[r2SCAN] B2 RhMg: bulk modulus = 130 GPa
[PBEsol] InGa2AlO6 (R3, rhombohedral), +1.5% uniaxial strain parallel to [0001] (remark: doubtful): hole eff. mass (directional harmonic avg.) = 1.593 m₀
[PBE] CdSiN2 (R3m), at 16 GPa: volume strain εV = -9.181 %
[PBEsol] Ba2ZrPbO6 (I4/m, tetragonal): static k value = 31.3
[LDA+SOC] AcN (P63mc, hexagonal): computed Eg = 0.00 eV
[MACE-MPA-0+D3(BJ) (machine-learned potential)] HfO2 (P42/nmc): bulk modulus = 186 GPa; vs lab value: HfO2 (PbCl2 type, Pnma): bulk modulus = 340 GPa
[PBE] PtSi (Pm-3m): average volume per atom = 14.5 A^3/atom; vs lab value: PtSi (Pnma): volume = 14.95 Å³/atom (diffraction)
[GFN1-xTB (tight binding)] B2NP (Pmm2, orthorhombic) (remark: doubtful): average volume per atom = 11.8 A^3/atom